{"compound": "AuAg", "space_group": "P-6m2", "system": "(11-20) surface, 7.3 Å film", "method": "MACE-MPA-0 (machine-learned potential)", "surface energy [J/m²]": 0.83}
{"compound": "manganese bismuth telluride MnBi2Te4", "space_group": "#166", "system": "isolated sheet, 1 layer", "method": "LDA", "electron affinity [eV]": 4.21}
{"compound": "ordered In0.25Al0.75As", "space_group": "#38", "system": "neutral indium-on-arsenic antisite (next to 4 Al), 32-atom cell", "method": "PBE", "remark": "doubtful: the moment doesn't fit the electron count, so bands are partly filled on this k-mesh", "net spin moment of the cell [μB]": 0.518, "largest spin moment on one atom [μB]": 0.043}
{"compound": "ordered CrBr1.5Cl1.5", "system": "isolated sheet", "method": "PBEsol", "mean distance to the nearest neighbour [Å]": 2.383, "height between the outermost atoms [Å]": 2.941, "lattice constant a [Å]": 6.102, "lattice constant b [Å]": 10.60, "mean distance from Br to its 2 nearest neighbours [Å]": 2.472, "mean distance from Cl to its 2 nearest neighbours [Å]": 2.332}
{"compound": "lead tin selenide PbSnSe2", "space_group": "#166", "system": "silver-for-lead substitution, 1 in 7", "method": "LDA", "calculated gap between filled and empty levels [eV]": 0.000}
{"compound": "ordered Sn0.5Si2.5N4", "space_group": "#6", "method": "HSE06@PBE", "calculated band gap [eV]": 4.51}
{"compound": "MgTe", "space_group": "P6422", "method": "PBE", "volume [Å³ per atom]": 30.4, "experimental value": "MgTe (P63mc): volume 33.00 Å³/atom (diffraction)"}
{"compound": "Cu2Al5 intermetallic", "space_group": "#2", "system": "(010) surface plane, 11.3 Å film", "method": "PBE", "density of states within about 0.2 eV of the Fermi level [states/eV per atom]": 0.344}
{"compound": "Au3In", "space_group": "Pmmn", "method": "PBE", "density of states within about 0.2 eV of the Fermi level [states/eV per atom]": 0.304}
{"compound": "Fe2CoCu", "space_group": "Pmmm", "system": "(110) surface, 4.0 Å film", "method": "LDA", "work function [eV]": 5.25}
{"compound": "Nb2Cd3Sb3P", "space_group": "#160", "method": "LAK", "remark": "doubtful: it includes the strain energy of another functional's geometry", "formation energy [eV per atom]": 0.11}
{"compound": "4H-carborundum", "system": "(10-10) surface plane, 5.3 Å film, hydrogen-capped", "method": "LDA", "electron affinity [eV]": 2.14}
{"compound": "thallium arsenide TlAs", "system": "(110)-oriented slab, about 9 Å thick, with Bi for the outermost As", "method": "PBEsol", "work function [eV]": 4.02}
{"compound": "ordered SnS0.25Se1.75", "space_group": "#6", "system": "neutral sulfur-on-selenium antisite (site 2 of 7), 24-atom cell, from the pure elements", "method": "PBE+D3(BJ)", "formation energy [eV]": -0.25}
{"compound": "ordered Hf0.5Zr0.5S2", "space_group": "#10", "method": "LDA", "remark": "doubtful: it includes the strain energy of another functional's geometry", "formation energy [eV per atom]": -1.69}
{"compound": "B2 nickel monoaluminide", "space_group": "#221", "method": "SCAN", "density of states within about 0.4 eV of the Fermi level [states/eV per atom]": 0.424}
{"compound": "RhCo intermetallic", "system": "(100)-oriented slab, about 8 Å thick ({0001} on the underlying hexagonal axes)", "method": "PBE", "work function [eV]": 5.05}
{"compound": "FeB-type TiSi", "space_group": "Pnma", "system": "(010) surface, 7.2 Å film", "method": "PBEsol", "work function [eV]": 4.01}
{"compound": "InBi", "space_group": "P4/nmm", "system": "(100) surface, 12.4 Å film", "method": "WC", "calculated band gap [eV]": 0.00}
{"compound": "Na2LiGa3S3Se3", "space_group": "#157", "method": "PBE", "transverse speed of sound in a polycrystal [km/s]": 2.253, "elastic Debye temperature [K]": 275.5}
{"compound": "HfPtBi intermetallic", "space_group": "#107", "system": "(110) surface plane, 12.1 Å film", "method": "PBE", "work function [eV]": 3.92}
{"compound": "CaF2", "space_group": "Fm-3m", "method": "HSE06+D3(BJ)", "calculated widest gap near the Fermi level [eV]": 9.200, "calculated gap between filled and empty levels [eV]": 9.200, "experimental value": "band gap 12.1 eV (bulk)"}
{"compound": "scandium orthoaluminate (ScAlO3)", "space_group": "#161", "system": "(11-20) surface plane, 7.6 Å film", "method": "RPBE", "calculated band gap [eV]": 3.82}
{"compound": "InGaSeTe", "space_group": "#156", "system": "isolated sheet, 2 layers", "method": "PBEsol+D3(BJ)", "remark": "doubtful", "electron affinity [eV]": 4.33}